DFT results

compound	symmetry	case	method	remark	result	measured
LaPd₂Cd	R3̄m, No. 166	-	PET-OMat-S (machine-learned potential)	-	elastic constant C44 22.75 GPa; Poisson's ratio (Hill average) 0.331; longitudinal speed of sound in a polycrystal 3.444 km/s; transverse speed of sound in a polycrystal 1.732 km/s; elastic Debye temperature 204.8 K	-
In₈PAs₇	R3m, No. 160	-	HSE06 hybrid DFT	-	calculated band gap 0.5 eV	-
ZrPdSn	F4̄3m, No. 216	biaxially strained by +1% in the (111) plane	HSE06 hybrid DFT	-	volume 22 Å³/atom	unstrained ZrPdSn (F-43m): volume 21.05 Å³/atom (diffraction)
MgCd₃STe₃	R3m, No. 160	-	r2SCAN meta-GGA	-	mean electron effective mass 0.15 m_e	-
MnAl₂Si	P6₃/mmc, No. 194	-	SevenNet-l3i5 (machine-learned potential)	-	volume 14 Å³/atom	-
ScGaN₂	P2/m, No. 10	-	r2SCAN meta-GGA	-	formation energy -1.1 eV/atom	-
Al₃GaTiO₈	Cm, No. 8	-	HSE06 hybrid DFT	-	calculated band gap 4.3 eV	-
CdHgZn2Se4	P-42m	+1.5% shear strain between [110] and [001]	r2SCAN meta-GGA	without LO-TO splitting	highest zone-center phonon frequency 198 cm-1	-
TaSi	Cmcm	-	GGA-PBEsol	-	lowest optical phonon at the zone centre (negative if imaginary) 137.1 cm⁻¹	-
Zn₂Hg₄Se₃S₃	P1, No. 1	-	HISS+SOC	-	calculated smallest direct gap 1.269 eV	-
C₉Si	R3m, No. 160	-	GGA-PBEsol	-	calculated smallest direct gap 2.799 eV	-
Sc4In2C	I4/mmm	on the lattice of Sc4In2O	DFT-LDA	-	calculated band gap 0.0 eV	-
BiGaO₃	Pcca, No. 54	biaxially strained by +1.5% in the (010) plane	r2SCAN meta-GGA	-	longest distance from Ga to its first shell of neighbours 1.872 Å; strain normal to the (010) plane -1.281 %	-
TiCuAl	P4/nmm, No. 129	-	GGA-PBEsol	-	lowest optical phonon at the zone centre (negative if imaginary) 117.9 cm⁻¹; resistivity from phonons at 300 K (in the basal plane) 26.26 μΩ cm; resistivity from phonons at 300 K (along c) 34.17 μΩ cm; electron-phonon coupling constant λ 0.465; electrons' mean free path at 300 K 7.200 nm	-
Ba₂Sr₂As₂O	I4/mmm, No. 139	-	HSE06 hybrid DFT	-	lowest optical phonon at the zone centre (negative if imaginary) 61.28 cm⁻¹	-
HgZn₃S₄	Cm, No. 8	under 1.5 GPa	Stillinger-Weber (force field)	-	lowest optical phonon at the zone centre (negative if imaginary) 70.07 cm⁻¹	-
CsMgSbBr₆	P312, No. 149	under 6 GPa	HISS	without LO-TO splitting	highest zone-center phonon frequency 296 cm-1	-
Zr₂N₂O	I4/mmm, No. 139	-	GGA-PBEsol	-	shear modulus (Hill average) 38.69 GPa; Young's modulus (Hill average) 107.2 GPa; elastic constant C11 189.8 GPa; elastic constant C12 131.7 GPa; elastic constant C13 128.0 GPa	-
CaFeO3	Pm-3m	on the lattice of BaFeO3	HSE06 hybrid DFT	-	net magnetic moment 0.8 μB/atom	-
GeZr₂O₆	Cm, No. 8	-	SevenNet-l3i5 (machine-learned potential)	-	shear modulus (Hill average) 46.72 GPa; Young's modulus (Hill average) 126.0 GPa; Poisson's ratio (Hill average) 0.349; longitudinal speed of sound in a polycrystal 6.362 km/s; transverse speed of sound in a polycrystal 3.064 km/s; elastic Debye temperature 435.9 K	-
HfZr2Se3Te3	Cm	-	HSE06 hybrid DFT	-	calculated band gap 0.0 eV	-
Hf₃TaN₄	Pmm2, No. 25	-	r2SCAN meta-GGA	-	phonon-limited resistivity at 300 K 25 μΩ cm	-
TaGaP	P4/nmm	on the lattice of TaSiP	HSE06 hybrid DFT	-	lowest optical phonon at the zone centre (negative if imaginary) 90.44 cm⁻¹	-
Ni₅AuAg₂	Fmm2, No. 42	-	GGA-PBEsol	-	net magnetic moment 0.2 μB/atom	-
NiWF₆	R3̄, No. 148	-	GGA-PBEsol	-	lowest optical phonon at the zone centre (negative if imaginary) 112.8 cm⁻¹	-
rock-salt indium(III) phosphide	-	biaxially strained by +0.5% in the (110) plane	GFN1-xTB (tight binding)	-	lowest optical phonon at the zone centre (negative if imaginary) 226.2 cm⁻¹	-
Mg₂Si₂P₃Sb	C2, No. 5	-	GGA-PBEsol	-	transverse speed of sound in a polycrystal 3.039 km/s; elastic Debye temperature 358.2 K	-
Ga2SbTe4	I4/m	-	HSE06 hybrid DFT	-	calculated band gap 0.0 eV	-
Cu₂HgSnS₄	I4̄2m, No. 121	uniaxial strain ε = +2% along [110]	N12	doubtful: so small a gap may close between the k-points	calculated band gap 0.0 eV	unstrained Cu2HgSnS4 (I-42m): band gap 0.9 eV (powder, diffuse reflectance)
TaV₂N₃	P4/mmm, No. 123	constrained to the TaNb₂N₃ lattice	MS1	-	calculated band gap 0.0 eV	-
corundum-type indium(III) sulfide	-	-	HSE06 hybrid DFT	-	lattice constant a 6.587 Å; lattice constant c 17.67 Å; density 4.890 g/cm³; mean distance to the nearest neighbour 2.561 Å; shortest distance from S to its first shell of neighbours 2.561 Å; longest distance from S to its first shell of neighbours 2.706 Å	a = 6.561, c = 17.57 Å (diffraction); In2S3 (β, I41/amd): density 4.61 g/cm³
B₃N₂P	Imm2, No. 44	biaxially strained by +1.2% in the (100) plane	HSE06 hybrid DFT	-	calculated smallest direct gap 1.375 eV	-